First-principles data

Q: What does TM give for a nanosheet of Se4 Sn1 Zr1 (space group C2/m, #12) (1-layer-thick film) (remark: doubtful)?
A: The workfunction is 5.96 eV.

As measured, CoGe (C2/m) has a = 11.65, b = 3.807, c = 4.945 Å (on the paper's own axes) and a density of 8.24 g/cm³ (Ni3Sn4 type, pycnometric).
Task: estimate the r2SCAN result for monoclinic CoGe (space group C2/m, #12).
Answer: cell length a 11.60 Å, lattice constant b 3.711 Å, unit cell dimension c 4.876 Å, density 8.435 g cm⁻³, mean NN distance 2.371 Å and cell angle beta (conventional cell) 99.27 degrees

Q: What does r2SCAN give for Ni1 Si1(1 0 0) (space group Pmmn, #59) (5.9 Å thick layer)?
A: The mean density of states in a window of roughly ±0.2 eV centred on E_F is 0.347 states/eV per atom.

Q: What does optB88-vdW give for a neutral Ta-site vacancy (V_{Ta}) in Ru3 Ta1 (space group P6_3/mmc, #194) (supercell of 24 atoms, under ruthenium-rich conditions) (remark: doubtful: it includes the strain energy of another functional's geometry)?
A: The E_f is 2.53 eV.

Q: What does r2SCAN+SOC give for Ir1 P1 Zr1 (space group P-62m, #189)?
A: The mean density of states in a window of roughly ±0.2 eV centred on E_F is 0.636 states/eV per atom.

Task: estimate the r2SCAN result for Ta substituting for Y (Ta_{Y}) in Co2 Ga2 Y1 (space group I4/mmm, #139) (substituted fraction x = 1/5).
Answer: substitution energy E_sub 2.83 eV

Task: estimate the r2SCAN result for a neutral Al-site vacancy (V_{Al}) (site 4 of 4) in Ag2 Al4 Mo1 Nb1 (space group Pmm2, #25) (32-atom supercell, referenced to the pure elements).
Answer: E_f 2.92 eV

Q: What does PET-MAD-S 1.6 (machine-learned potential) give for a neutral Zn-on-Bi antisite defect (Zn_{Bi}) in Ag1 Bi1 Zn1 (space group C2/m, #12) (24-atom supercell, referenced to the pure elements)?
A: The E_f is 0.29 eV.

Task: estimate the PET-OMat-S (machine-learned potential) result for Ca2 Mg1 Ni2 (space group Immm, #71).
Answer: formation energy from the elements -0.16 eV/atom

Task: estimate the SevenNet-0 (machine-learned potential) result for Ba1 Co1 O8 V2(10-10) (space group P-3, #147) (13.4 Å thick layer).
Answer: surface energy 0.39 J m-2

Q: What does N12 give for a neutral N vacancy (site 4 of 7) in In2Ga6N7As (space group P3m1) (48-atom cell) (remark: doubtful)?
A: The total magnetization of the cell is 0.240 μB and the highest spin magnetic moment among all atomic sites is 0.018 μB.

Task: estimate the SevenNet-l3i5 (machine-learned potential) result for neutral interstitial O (O_{i}) in Al1 In5 P1 Sb5 (space group P1, #1) (36-atom supercell, referenced to the pure elements).
Answer: E_f -1.84 eV